{"compound": "CsCe2Br7", "space_group": "Pnma, #62", "method": "r2SCAN+U", "mean atomic volume [Å3/atom]": 37.5, "experiment": "volume = 35.85 Å³/atom (200 K, diffraction)"}
{"compound": "Zn3(VO)2(PO4)4", "space_group": "Fmm2, #42", "method": "r2SCAN", "mean atomic volume [Å3/atom]": 12.9}
{"compound": "Ag2PbSiS4", "space_group": "I222, #23", "method": "r2SCAN", "mean atomic volume [Å3/atom]": 21.9}
{"compound": "Ni5GaAl2", "space_group": "Cmmm, #65", "method": "r2SCAN", "mean atomic volume [Å3/atom]": 11.4}
{"compound": "VMnIr6", "space_group": "P4/mmm, #123", "method": "r2SCAN", "mean atomic volume [Å3/atom]": 13.9}
{"compound": "Cs2TeO4", "space_group": "Pnma, #62", "method": "r2SCAN", "mean atomic volume [Å3/atom]": 23.9}
{"compound": "Ba2Mg12Pt7", "space_group": "P-6, #174", "method": "r2SCAN", "mean atomic volume [Å3/atom]": 20.6}
{"compound": "TiCrRuGa", "space_group": "F-43m", "method": "r2SCAN", "mean atomic volume [Å3/atom]": 14.1}
{"compound": "Rb2Ag2ZrSeS3", "space_group": "P1, #1", "method": "r2SCAN+rVV10", "mean atomic volume [Å3/atom]": 27.6}
{"compound": "Hf6GaP2", "space_group": "P-62m, #189", "method": "r2SCAN", "mean atomic volume [Å3/atom]": 18.5}
{"compound": "Cs3OsF7", "space_group": "P4/mbm, #127", "method": "r2SCAN", "mean atomic volume [Å3/atom]": 20.7}
{"compound": "Li3FeP8O24", "space_group": "C2, #5", "method": "r2SCAN+U", "mean atomic volume [Å3/atom]": 11.7}
{"compound": "BaAu5In2", "space_group": "Pnma, #62", "method": "r2SCAN", "mean atomic volume [Å3/atom]": 22.9}
{"compound": "CsBaRhF6", "space_group": "F-43m", "method": "r2SCAN", "mean atomic volume [Å3/atom]": 16.8}
{"compound": "TlCeSn2Br8", "space_group": "P2/m, #10", "method": "r2SCAN+U", "mean atomic volume [Å3/atom]": 37.7}
{"compound": "Ba2Eu(AsO4)2", "space_group": "R-3m", "method": "r2SCAN", "mean atomic volume [Å3/atom]": 15.3}